First-principles data

Task: estimate the PBEsol result for tetragonal Al₃PdSr (#107) (remark: without LO-TO splitting).
Answer: highest optical phonon frequency at Γ 312 cm^-1

Task: estimate the r2SCAN+D3(BJ)+SOC result for tetragonal Cs₂SCl₄Br₂ (#139).
Answer: computed bandgap 1.94 eV

Q: What does HSE06 give for tetragonal AuCuCs₂Br₆ (#139)?
A: The computed largest Eg near the Fermi energy is 2.108 eV and the computed energy gap between occupied and unoccupied states is 1.531 eV.

Q: What does HSEsol give for Ta_Zn[0] in tetragonal ZnMoTa₂ (#123) (32-atom cell)?
A: The average DOS within approximately ±0.4 eV of the Fermi level is 0.415 states/eV per atom.

Q: What does LDA give for tetragonal AlGa₃La(100) surface (#107) (4.5 Å film)?
A: The electron work function is 4.46 eV.

Task: estimate the r2SCAN result for the (101) surface of Sr2SbBr (I41/amd) (11.6 Å film).
Answer: valence band maximum below the vacuum level 3.06 eV

Task: estimate the PBEsol result for monoclinic InIrO₄(001) surface (#14) (10.5 Å film).
Answer: average DOS within approximately ±0.2 eV of the Fermi level 0.452 states/eV per atom

As measured, AuCu (P4/mmm) has a volume of 14.39 Å³/atom (diffraction).
Q: What does EAM (force field) give for L10 AuCu (P4/mmm) (remark: doubtful: it relaxed to a cell whose proportions differ from the given one's by over 8%)?
A: The atomic volume is 14.1 Å³/atom.

Q: What does r2SCAN+SOC give for the (100) surface of Pd3In2Sb (Cmcm) (12.2 Å film) (remark: doubtful: it includes the strain energy of another functional's geometry)?
A: The specific surface energy is 1.07 J/m2.

Task: estimate the r2SCAN result for monoclinic Zn₂Zr₄S(100) surface (#12) (8.9 Å film).
Answer: mean nearest-neighbour distance 2.521 Å, vertical distance between the film's topmost and bottommost nuclei 7.678 Å and shortest nearest-neighbor distance 2.422 Å

Task: estimate the LDA result for Vac_Mg[0] (site 1 of 2) in monoclinic ZnCd₃Mg₂Se₆ (#8) (36-atom cell) (remark: doubtful).
Answer: total magnetic moment per cell 0.499 μB and largest on-site spin moment 0.068 μB

Q: What does HSE06 give for Vac_Cd[0] (site 3 of 3) in triclinic Zn₄Cd₃Te₇ (#1) (42-atom cell) (remark: doubtful: the run may have ended in a false, metastable or unconverged electronic or spin state)?
A: The computed largest Eg near the Fermi energy is 1.796 eV and the computed energy gap between occupied and unoccupied states is 0.000 eV.

Q: What does PBEsol give for tetragonal AlZnZr₂(100) surface (#139) (6.4 Å film)?
A: The computed bandgap is 0.00 eV.

Task: estimate the MS0 result for AlCr₄B₆ MAB phase.
Answer: average DOS within approximately ±0.4 eV of the Fermi level 0.350 states/eV per atom

Task: estimate the HSE06 result for S_Te (next to 4 Hg) in tetragonal HgCdSeTe (#115) (1 in 8).
Answer: ΔE_sub 0.12 eV

Task: estimate the r2SCAN result for monoclinic Co₂La₃Ge₄(010) surface (#12) (4.2 Å film).
Answer: average DOS within approximately ±0.2 eV of the Fermi level 0.671 states/eV per atom